Computed values

Compound	Space group	System	experimental value	Functional	Remark	Result
SnTiCa2O6	No. 123	-	-	LDA	-	density 4.791 g/cm^3; mean distance to the closest neighbouring atom 2.088 Å; cell parameter a 5.510 Å; cell parameter along the c axis 3.913 Å; average distance from the Ca site to its 12 nearest neighbors 2.759 Å
SbNbCl4I4	No. 47	-	-	PBE+D3(BJ)	doubtful: the cells may differ in a second way, such as a distortion that only some of them made, so their differences needn't come from the stated change	theoretical band gap Eg 0.00 eV
LuI2	No. 225	-	-	PET-OMAD-S (machine-learned potential)	-	formation energy from the elements -0.95 eV per atom
α-dilanthanum trisulfide	-	+0.5% (001) biaxial strain	unstrained La2S3 (Pnma): volume = 25.78 Å³/atom (diffraction)	PBE	-	average volume per atom 25.5 Å³/atom
anatase-type tin(IV) oxide	-	uniaxially strained by -3% along [110], zero transverse strain	-	PBE	-	E_strained − E_unstrained 7.439 meV per atom; σ_uniaxial (tensile > 0) -5.571 GPa
tetragonal strontium hafnium oxide	-	-	-	PBEsol	-	minimum optical phonon frequency ω_min at the Γ point (imaginary modes negative) -71.10 1/cm; mean clamped-ion dielectric constant 4.444; long-wavelength refractive index n∞ averaged over polarisation directions 2.108; ne − no 0.033
PtZrS4	No. 10	-3% (100) biaxial strain	-	PBE+D3(BJ)	-	distance from platinum to the furthest atom in its first coordination sphere 2.444 Å; out-of-plane strain normal to (100) 2.426 %
Li2La	Fd-3m	-	-	WC	-	density of states within about 0.2 eV of the Fermi energy 1.369 states/eV per atom; GH 7.03 GPa; VRH Young's modulus 19.00 GPa; single-crystal elastic constant C11 32.82 GPa; single-crystal elastic constant C12 15.59 GPa; single-crystal elastic constant C44 6.13 GPa
Zn2Na	No. 191	-	-	r2SCAN	-	average volume per atom 18.5 Å³/atom
niobyl phosphate	No. 9	-	-	PBE	doubtful: the cell's symmetry or starting geometry may have kept it from a lower structure	direction-averaged hole mass mh (harmonic mean) 1.659 m0
PbSnSr2O6	No. 25	-	-	SevenNet-0 (machine-learned potential)	-	average volume per atom 15.0 Å³/atom
NaHV2O6	No. 146	-	-	PBEsol	doubtful	CBM effective mass 2.62 m0
ordered MoSe0.25Te1.75	No. 156	+0.5% uniaxial deformation along [1-100]	-	rev-vdW-DF2	-	cell parameter a 3.530 Å; cell parameter along the c axis 27.93 Å; density 7.495 g/cm^3; mean distance to the closest neighbouring atom 2.708 Å; shortest bond length from Mo to its first coordination sphere 2.578 Å; distance from molybdenum to the furthest atom in its first coordination sphere 2.746 Å
Sn3S2	P21/m	-	-	PBE	doubtful	density of states within about 0.2 eV of the Fermi energy 0.173 states/eV per atom
ordered W0.25Mo0.75Te2	No. 44	-	-	rev-vdW-DF2	-	average volume per atom 25.4 Å³/atom
In2Zn3S6	No. 156	+2.4% (0001) biaxial strain	unstrained In2Zn3S6 (P3m1): band gap = 2.8 eV (optical absorption)	r2SCAN+D4	-	theoretical minimum direct energy gap 0.559 eV
diamond-cubic Ge	Fd-3m	-	-	PBE0	-	theoretical minimum direct energy gap 1.284 eV
Ge5C7	Cm	-	-	r2SCAN	-	density of states within about 0.4 eV of the Fermi energy 0.162 states/eV per atom
Ti2HfPb3O9	No. 123	-	-	PBE	-	direction-averaged hole mass mh (harmonic mean) 0.420 m0
CsSrCl3	Cmcm	+1.5% biaxial strain in the (100) plane, other dimensions held	-	PBEsol+D3(BJ)	doubtful: it relaxed to a cell whose proportions differ from the given one's by over 8%	CBM effective mass 0.69 m0
BiRu3Hf3As2	No. 143	-	-	MACE-MPA-0 (machine-learned potential)	without LO-TO splitting	top zone-centre optical mode 233 1/cm
VTiSi4	No. 13	-1% uniaxial deformation along [100]	-	r2SCAN	-	average volume per atom 13.2 Å³/atom
ordered SnSe0.5Te0.5	-	isolated sheet, +3% in-plane biaxial strain	-	r2SCAN	-	theoretical minimum direct energy gap 1.128 eV
Ba3Ti2PbO9	Cmmm	-	-	MACE-MPA-0 (machine-learned potential)	-	minimum optical phonon frequency ω_min at the Γ point (imaginary modes negative) -305.6 1/cm